First-principles data

Compound	Symmetry	System	experimental value	Method	Remark	Result
Fe5B2Si	I4/mcm	+1.6% uniaxial strain along [100]	unstrained Fe5B2Si (tetragonal Cr5B3-type, I4/mcm): a = 5.556, c = 10.348 Å (X-ray powder diffraction)	r2SCAN	-	length of lattice vector c 10.22 Å; calculated density 6.872 g/cm3; mean nearest-neighbor separation 2.103 Å; shortest B nearest-neighbour distance 1.851 Å; longest B bond length in the first coordination shell 2.255 Å; average strain perpendicular to the loading direction -0.485 %
BaSrGa2F10	Imm2	-	-	r2SCAN	-	length of lattice vector c 5.888 Å; calculated density 4.192 g/cm3
holmium potassium selenide HoKSe2	R-3m	-	-	PBEsol	doubtful	length of lattice vector c 22.55 Å
AgCuAu3Sn3	P3m1	+3% biaxial strain in the (10-10) plane	-	r2SCAN	-	length of lattice vector c 11.29 Å; calculated density 10.83 g/cm3; mean nearest-neighbor separation 2.745 Å; shortest Ag nearest-neighbour distance 2.806 Å; longest Ag bond length in the first coordination shell 2.833 Å; lattice strain Δd/d_0 of the (10-10) planes -4.693 %
FeCo2Ga4 intermetallic	I4/mmm	-	-	PBEsol	doubtful	length of lattice vector c 5.693 Å
Sn7S6Se	R-3	+1.5% biaxial strain in the (11-20) plane	-	PBEsol	-	length of lattice vector c 10.16 Å; calculated density 5.355 g/cm3; mean nearest-neighbor separation 2.859 Å; shortest S nearest-neighbour distance 2.838 Å; longest S bond length in the first coordination shell 2.944 Å; lattice strain Δd/d_0 of the (11-20) planes -1.395 %
CuInSn6 intermetallic	R-3	-1.2% uniaxial strain along [1-100]	-	r2SCAN	-	length of lattice vector c 15.24 Å; calculated density 7.130 g/cm3; mean nearest-neighbor separation 2.705 Å; shortest Cu nearest-neighbour distance 2.652 Å; longest Cu bond length in the first coordination shell 2.670 Å; average strain perpendicular to the loading direction 0.612 %
lithium tantalum oxide Li7TaO6	R3	+0.5% biaxial strain in the (10-10) plane	-	HSE06	-	length of lattice vector c 14.64 Å; calculated density 4.196 g/cm3; mean nearest-neighbor separation 1.920 Å; shortest O nearest-neighbour distance 1.857 Å; longest O bond length in the first coordination shell 2.076 Å; lattice strain Δd/d_0 of the (10-10) planes -0.364 %
sodium beryllium arsenide NaBeAs	P6_3/mmc	+1% biaxial strain in the (10-10) plane	unstrained NaBeAs (Ni2In type, P63/mmc): density 3.16 g/cm³ (directly measured density); unstrained NaBeAs (P63/mmc): a = 3.82, c = 8.948 Å (single crystal, powder and single-crystal diffraction)	r2SCAN	-	length of lattice vector c 8.977 Å; calculated density 3.117 g/cm3; mean nearest-neighbor separation 2.512 Å; shortest As nearest-neighbour distance 2.201 Å; longest As bond length in the first coordination shell 2.215 Å; lattice strain Δd/d_0 of the (10-10) planes -0.258 %
alpha-tantalum hemicarbide	-	-3% biaxial strain in the (10-10) plane	unstrained Ta2C (P-3m1): density 15.1 g/cm³ (298 K); unstrained Ta2C (anti-CdI2 type, P-3m1): a = 3.104, c = 4.939 Å (neutron powder diffraction)	r2SCAN	-	length of lattice vector c 4.797 Å; calculated density 15.54 g/cm3; mean nearest-neighbor separation 2.154 Å; shortest C nearest-neighbour distance 2.154 Å; longest C bond length in the first coordination shell 2.206 Å; lattice strain Δd/d_0 of the (10-10) planes 2.245 %
Sc2Ni9Ga intermetallic	P4/mmm	+2.4% biaxial strain in the (001) plane	-	PBEsol	doubtful: the run may have ended in a false, metastable or unconverged electronic or spin state	length of lattice vector c 10.36 Å; lattice strain Δd/d_0 of the (001) planes -3.302 %
Ti2Co3Zn intermetallic	R-3m	-	-	PBEsol	doubtful	length of lattice vector c 11.27 Å
TiPd2 intermetallic	I4/mmm	-3% uniaxial strain along [100]	unstrained TiPd2 (MoSi2 type, I4/mmm): a = 3.24, c = 8.48 Å	r2SCAN	-	length of lattice vector c 8.662 Å; calculated density 9.439 g/cm3; mean nearest-neighbor separation 2.677 Å; shortest Pd nearest-neighbour distance 2.677 Å; longest Pd bond length in the first coordination shell 3.361 Å; average strain perpendicular to the loading direction 1.567 %
barium yttrium iron oxide Ba2YFe3O8	P4/mmm	-1.5% biaxial strain in the (100) plane	unstrained Ba2YFe3O8 (P4/mmm): a = 3.917, c = 11.825 Å (295 K, neutron powder diffraction)	r2SCAN	-	length of lattice vector c 11.74 Å; calculated density 6.096 g/cm3; mean nearest-neighbor separation 2.081 Å; shortest O nearest-neighbour distance 1.838 Å; longest O bond length in the first coordination shell 2.161 Å; lattice strain Δd/d_0 of the (100) planes 1.462 %
Sr2Cr3As2O2	I4/mmm	no spin	Sr2Cr3As2O2 (I4/mmm): a = 4.008, c = 18.821 Å (298 K, synchrotron powder X-ray diffraction)	PBEsol	doubtful	length of lattice vector c 19.48 Å
Au6CuAl2 intermetallic	C2/m	+1.2% biaxial strain in the (001) plane	-	r2SCAN	doubtful	length of lattice vector c 7.590 Å; lattice strain Δd/d_0 of the (001) planes -1.557 %
CaPd2SiP	I4mm	-1% uniaxial strain along [100]	-	r2SCAN	-	length of lattice vector c 9.954 Å; calculated density 6.134 g/cm3; mean nearest-neighbor separation 2.487 Å; shortest Si nearest-neighbour distance 2.232 Å; longest Si bond length in the first coordination shell 2.445 Å; average strain perpendicular to the loading direction 0.283 %
FeIr4Si2	R-3m	-	-	PBEsol	doubtful	length of lattice vector c 20.19 Å
TiSe2 (titanium diselenide)	R3m	at 0.5 GPa	-	r2SCAN+D3(BJ)	doubtful	length of lattice vector c 18.68 Å
BaLaS2H	P4/nmm	-	-	r2SCAN	doubtful	length of lattice vector c 14.47 Å
tetragonal calcium titanate perovskite	-	+2.4% uniaxial strain along [100]	unstrained CaTiO3 (Pnma): density 4.02 g/cm³ (ceramic, fired body); unstrained CaTiO3 (tetragonal, I4/mcm): a = 5.498, c = 7.783 Å (high-temperature phase, between 1498 and 1634 K)	HSE06	-	length of lattice vector c 7.710 Å; calculated density 3.998 g/cm3; mean nearest-neighbor separation 2.040 Å; shortest Ca nearest-neighbour distance 2.445 Å; longest Ca bond length in the first coordination shell 2.745 Å; average strain perpendicular to the loading direction -0.539 %
SO2 (sulfur dioxide)	Aea2	-0.8% uniaxial strain along [100]	SO2 (Aea2): a = 6.07, b = 5.94, c = 6.14 Å (143 K, diffraction, on the paper's own axes)	HSE06+D3	doubtful: two programs disagree under rev-vdW-DF2	length of lattice vector c 6.295 Å
Gd2CuO4 (gadolinium cuprate)	I4/mmm	-1.6% uniaxial strain along [100]	unstrained Gd2CuO4 (I4/mmm): a = 3.89, c = 11.8 Å (diffraction)	PBEsol	-	length of lattice vector c 11.81 Å; calculated density 8.415 g/cm3; mean nearest-neighbor separation 2.106 Å; shortest Cu nearest-neighbour distance 1.898 Å; longest Cu bond length in the first coordination shell 1.946 Å; average strain perpendicular to the loading direction 0.542 %
Mn4Co5 intermetallic	I4/mmm	+2.4% uniaxial strain along [100]	-	r2SCAN	-	length of lattice vector c 2.853 Å; calculated density 7.747 g/cm3; mean nearest-neighbor separation 2.439 Å; shortest Co nearest-neighbour distance 2.429 Å; longest Co bond length in the first coordination shell 2.576 Å; average strain perpendicular to the loading direction -0.796 %
chromium titanium niobium nitride CrTiNbN3	P3m1	+0.75% biaxial strain in the (10-10) plane	-	PBEsol	-	length of lattice vector c 7.286 Å; calculated density 6.835 g/cm3; mean nearest-neighbor separation 2.086 Å; shortest N nearest-neighbour distance 2.052 Å; longest N bond length in the first coordination shell 2.197 Å; lattice strain Δd/d_0 of the (10-10) planes -0.564 %
ZrGeO4 (zirconium germanate)	Cm	-	-	r2SCAN	doubtful: two programs disagree under PBEsol	length of lattice vector c 6.945 Å
Li2TiF6	P42/mnm	+2.4% biaxial strain in the (100) plane	unstrained Li2TiF6 (P42/mnm): a = 4.63, c = 8.935 Å (diffraction)	r2SCAN	-	length of lattice vector c 9.065 Å; calculated density 3.023 g/cm3; mean nearest-neighbor separation 1.909 Å; shortest F nearest-neighbour distance 1.882 Å; lattice strain Δd/d_0 of the (100) planes -1.976 %
Y3Sc3Al2N8	R3m	+1.5% uniaxial strain along [1-100]	-	HSE06	-	length of lattice vector c 62.51 Å; calculated density 4.994 g/cm3; mean nearest-neighbor separation 2.241 Å; shortest N nearest-neighbour distance 2.148 Å; longest N bond length in the first coordination shell 2.377 Å; average strain perpendicular to the loading direction -0.375 %
rhodium palladium nickel germanide RhPdNi2Ge2	P4mm	+0.75% uniaxial strain along [100]	-	r2SCAN	-	length of lattice vector c 6.232 Å; calculated density 9.892 g/cm3; mean nearest-neighbor separation 2.388 Å; shortest Ge nearest-neighbour distance 2.361 Å; longest Ge bond length in the first coordination shell 2.611 Å; average strain perpendicular to the loading direction -0.291 %
Co2AuSn	P4/mmm	+1% biaxial strain in the (100) plane	-	PBEsol	-	length of lattice vector c 3.556 Å; calculated density 12.69 g/cm3; mean nearest-neighbor separation 2.660 Å; shortest Au nearest-neighbour distance 2.660 Å; longest Au bond length in the first coordination shell 2.825 Å; lattice strain Δd/d_0 of the (100) planes -0.910 %
IrCu5 intermetallic	P4/mmm	-	-	r2SCAN	doubtful	length of lattice vector c 10.56 Å
IrNiCuAl intermetallic	P4mm	-	-	PBEsol	doubtful	length of lattice vector c 5.759 Å